Calculated properties

Within r2SCAN, against HSE06's band edges, N replacing O in CaFe2O4-type MgAl<sub>2</sub>O<sub>4</sub> is found to have a defect's donor level, below the conduction-band bottom of 6.05 eV, a depth of N's deepest level of 2.11 eV and a defect's acceptor level, above the valence-band top of 2.11 eV.
Within HSE, kesterite-type Cu<sub>2</sub>ZnSiTe<sub>4</sub> is found to have a computed band gap of 1.27 eV. In experiments on Cu2ZnSiTe4 (tetragonal, I-42m), the band gap is 1.47 eV.
An interstitial H atom in CuNb<sub>29</sub>N<sub>50</sub> (Amm2) was studied in r²SCAN, where its binding energy of one added H atom equals 2.32 eV, its volume that one added H atom takes up equals 0.0 Å³ and its change of the cell's net moment with one H atom added equals 0.00 μB.
Rh<sub>4</sub>Ga<sub>2</sub>Al<sub>3</sub> (I4/mmm) was studied in r²SCAN, where its density equals 8.57 g/cm³, its energy above competing phases equals 79 meV/atom, its cohesive energy equals 5.14 eV/atom and its states at Fermi level equals 0.35 per eV per atom.
Within r²SCAN, the (10-12) surface plane of BaF<sub>2</sub> (P-62m) is found to have a surface energy of 0.59 J/m2. Experimentally, BaF2 (fluorite, Fm-3m) has a surface energy of 0.28 J/m² (controlled cleavage).
CuInSe2 (P-4m2) was studied in r2SCAN+rVV10, where its shear modulus equals 23 GPa and its Young's modulus equals 61 GPa. As measured, CuInSe2 (I-42d) has a shear modulus of 21.81 GPa (polycrystal, 295 K, from pulse-echo speeds of sound) and a Young's modulus of 58.94 GPa (polycrystal, 295 K, from pulse-echo speeds of sound).
Within r2SCAN+U, the (001) surface plane of Cu<sub>2</sub>Sc<sub>2</sub>O<sub>5</sub> (Pna2<sub>1</sub>) is found to have a surface energy of 1.34 J/m2.
Within r2SCAN, against HSE06's band edges, an interstitial H atom in wurtzite AlSb is found to have a defect's donor level, below the conduction-band bottom of 1.10 eV, a defect's acceptor level, above the valence-band top of 0.51 eV, a defect's deepest level, from the nearer band edge of 0.51 eV and a formation energy of interstitial H⁺ at the valence-band top of 1.49 eV.